* MgBe4Au3 [R3, #146]: MACE-MPA-0 (machine-learned potential) second-order elastic constant C44 29.61 GPa, Hill-averaged Poisson ratio 0.401, longitudinal sound speed in the polycrystalline material 4.019 km/s, aggregate shear-wave velocity V_S 1.634 km/s, Debye temperature (elastic) 233.8 K
* AgCu2Ga [P4/mmm]: MACE-MPA-0 (machine-learned potential) (remark: doubtful: it relaxed to a cell whose proportions differ from the given one's by over 8%) second-order elastic constant C44 55.59 GPa, Hill-averaged Poisson ratio 0.415
* Sr2TiPbO6 [Fm-3m]: WC second-order elastic constant C44 52.80 GPa
* ordered GeS0.5Se0.5 [R-3m, #166]: MACE-MPA-0 (machine-learned potential) second-order elastic constant C44 52.41 GPa, Hill-averaged Poisson ratio 0.286, longitudinal sound speed in the polycrystalline material 4.680 km/s, aggregate shear-wave velocity V_S 2.564 km/s, Debye temperature (elastic) 306.3 K
* HfTi2N3 [P-3m1, #164]: PET-OMAD-S (machine-learned potential) second-order elastic constant C44 193.3 GPa, Hill-averaged Poisson ratio 0.247, longitudinal sound speed in the polycrystalline material 7.262 km/s, aggregate shear-wave velocity V_S 4.210 km/s, Debye temperature (elastic) 645.1 K
* ordered In0.5Ga0.5P [P3m1, #156]: PET-OMAD-S (machine-learned potential) second-order elastic constant C44 29.53 GPa
* ordered Cd0.5Hg0.5Se0.5Te0.5 [P3m1, #156]: DFT-PBE (remark: doubtful) second-order elastic constant C44 10.94 GPa, Hill-averaged Poisson ratio 0.357, longitudinal sound speed in the polycrystalline material 2.907 km/s, aggregate shear-wave velocity V_S 1.371 km/s, Debye temperature (elastic) 142.7 K
* TaSiC2 [P3m1, #156], P3m1 site ordering, fraction of unlike pairs = 38%: PET-OMAD-S (machine-learned potential) second-order elastic constant C44 54.82 GPa, highest Γ-point phonon frequency of the simulation cell 792.0 cm⁻¹, total energy with respect to the P3m1 configuration with 25% unlike-atom pairs 35.26 meV per atom
* rock-salt ScSb [Fm-3m]: DFT-PBEsol second-order elastic constant C44 22.20 GPa, Hill-averaged Poisson ratio 0.282, longitudinal sound speed in the polycrystalline material 4.623 km/s, aggregate shear-wave velocity V_S 2.546 km/s, Debye temperature (elastic) 290.8 K
* ordered In0.25Ga0.75S [P3m1, #156]: PET-OMAD-S+D3(BJ) (machine-learned potential) second-order elastic constant C44 12.59 GPa, Hill-averaged Poisson ratio 0.259
* Eu2STe [P4/mmm]: PET-OMat-S (machine-learned potential) second-order elastic constant C44 18.94 GPa, Hill-averaged Poisson ratio 0.221, longitudinal sound speed in the polycrystalline material 3.524 km/s, aggregate shear-wave velocity V_S 2.109 km/s, Debye temperature (elastic) 221.8 K
* In6ScBN8 [P-42m, #111]: GFN1-xTB (tight binding) second-order elastic constant C44 37.54 GPa
* wurtzite BN: GFN1-xTB (tight binding) second-order elastic constant C44 308.7 GPa, Hill-averaged Poisson ratio 0.145, empirically estimated Vickers hardness 54.53 GPa, longitudinal sound speed in the polycrystalline material 15.79 km/s, aggregate shear-wave velocity V_S 10.18 km/s, Debye temperature (elastic) 1840 K; vs observed: Knoop hardness = 33.3 GPa (Knoop microhardness), longitudinal speed of sound = 16000 m/s (wurtzite, orientational average, inelastic X-ray scattering), transverse speed of sound = 11450 m/s, or 11.45 km/s (wurtzite, orientational average, inelastic X-ray scattering), Debye temperature = 1460 K (w-BN (wurtzite)); BN (cubic, F-43m): Poisson's ratio = 0.12
* AgAlTe2 [P-3m1, #164]: PET-OMat-S (machine-learned potential) second-order elastic constant C44 1.68 GPa, Hill-averaged Poisson ratio 0.442, longitudinal sound speed in the polycrystalline material 3.131 km/s, aggregate shear-wave velocity V_S 1.011 km/s, Debye temperature (elastic) 116.5 K
* Mg3Cu4O7 [R3m, #160]: MACE-MPA-0 (machine-learned potential) second-order elastic constant C44 16.11 GPa, Hill-averaged Poisson ratio 0.407, longitudinal sound speed in the polycrystalline material 5.927 km/s, aggregate shear-wave velocity V_S 2.351 km/s, Debye temperature (elastic) 347.0 K
* ordered Cu2Ge0.5Si0.5O4 [I-4, #82]: MACE-MPA-0 (machine-learned potential) second-order elastic constant C44 34.64 GPa, Hill-averaged Poisson ratio 0.407, longitudinal sound speed in the polycrystalline material 5.400 km/s, aggregate shear-wave velocity V_S 2.133 km/s, Debye temperature (elastic) 314.7 K
* ordered HgS0.75Se0.25 [P3m1, #156], in the unit cell of Cd4S3Se: DFT-PBEsol second-order elastic constant C44 11.35 GPa, Hill-averaged Poisson ratio 0.402, longitudinal sound speed in the polycrystalline material 3.235 km/s, aggregate shear-wave velocity V_S 1.309 km/s, Debye temperature (elastic) 149.9 K
* ordered Sc0.25Ga0.25Al0.5N [P4/mmm, #123]: PET-OMat-S (machine-learned potential) second-order elastic constant C44 203.5 GPa, Hill-averaged Poisson ratio 0.206, longitudinal sound speed in the polycrystalline material 9.365 km/s, aggregate shear-wave velocity V_S 5.700 km/s, Debye temperature (elastic) 879.8 K
* CdCu4S5 [R3m, #160]: PET-MAD-S 1.6 (machine-learned potential) second-order elastic constant C44 14.90 GPa
* Ga2Al2N3As [R3m, #160]: MACE-MPA-0 (machine-learned potential) second-order elastic constant C44 44.94 GPa
* stishovite (SiO2) [P42/mnm]: rigid-ion Morse (force field) second-order elastic constant C44 129.3 GPa, Hill-averaged Poisson ratio 0.291, longitudinal sound speed in the polycrystalline material 11.09 km/s, aggregate shear-wave velocity V_S 6.024 km/s, Debye temperature (elastic) 986.2 K; vs observed: C44 = 252 GPa (stishovite (rutile structure), 298 K), Poisson's ratio = 0.217 (stishovite), longitudinal speed of sound = 11.7 km/s (stishovite, 298 K, isotropic average from elastic moduli), transverse speed of sound = 7.16 km/s (stishovite, 300 K), Debye temperature = 1183 K (single crystal, from elastic constants, mean sound speed from measured single-crystal elastic constants)
* Pb2CGe [R3m, #160]: PET-OMAD-S (machine-learned potential) second-order elastic constant C44 19.67 GPa, Hill-averaged Poisson ratio 0.339, longitudinal sound speed in the polycrystalline material 2.983 km/s, aggregate shear-wave velocity V_S 1.474 km/s, Debye temperature (elastic) 169.4 K
* LuAg [Pm-3m, #221]: DFT-PBE second-order elastic constant C44 39.31 GPa, Hill-averaged Poisson ratio 0.314, longitudinal sound speed in the polycrystalline material 3.335 km/s, aggregate shear-wave velocity V_S 1.737 km/s, Debye temperature (elastic) 204.6 K
* RbGaTe2 [P63/mmc, #194]: DFT-PBEsol second-order elastic constant C44 12.52 GPa